Computed values

- CaPtWO6 (P312): GGA-PBEsol bulk modulus 106 GPa
- TiCu<sub>2</sub>Al (Fm-3m): LDA density of states within about 0.2 eV of the Fermi level 0.405 states/eV per atom, mean Fermi velocity 5.147 10⁵ m/s
- dialuminum trisulfide (Al<sub>2</sub>S<sub>3</sub>) (Pbcn), in the unit cell of Ga<sub>2</sub>S<sub>3</sub>: r²SCAN lowest optical phonon at the zone centre (negative if imaginary) 110.4 cm⁻¹
- LuIn<sub>3</sub>O<sub>4</sub>F<sub>4</sub> (P1): r²SCAN mean electronic relative permittivity 3.393, long-wavelength refractive index (mean over directions) 1.842
- LaOH (F-43m): r2SCAN+D3(BJ) mean electronic relative permittivity 4.498, long-wavelength refractive index (mean over directions) 2.121, birefringence (extraordinary less ordinary index) 0.000
- HZnOF (Pnma): HSE06+BSE refractive index at 589 nm with excitons 1.723
- SrPd2GaP (I4mm): GGA-PBEsol (remark: without LO-TO splitting) highest zone-center phonon frequency 274 cm⁻¹
- AlRhNiZn (Imm2): GGA-PBEsol lattice constant a 4.141 Å, lattice constant b 4.143 Å, lattice constant c 5.797 Å, density 8.480 g/cm³, mean distance to the nearest neighbour 2.527 Å, mean distance from Ni to its 8 nearest neighbours 2.528 Å
- CrMoIr8 (P4/m): GGA-PBEsol calculated band gap 0.00 eV
- magnesium monoxide (MgO) (R3m): HSEsol volume 11.7 Å³ per atom [experiment: MgO (Fm-3m): volume = 9.34 Å³/atom (296 K, diffraction)]
- InAl<sub>2</sub>AsSb<sub>2</sub> (P3m1): PBE0 calculated smallest direct gap 1.043 eV
- YAuSe<sub>2</sub> (R-3m), in the unit cell of YAuS<sub>2</sub>: DD-r2SCANH calculated smallest direct gap 3.444 eV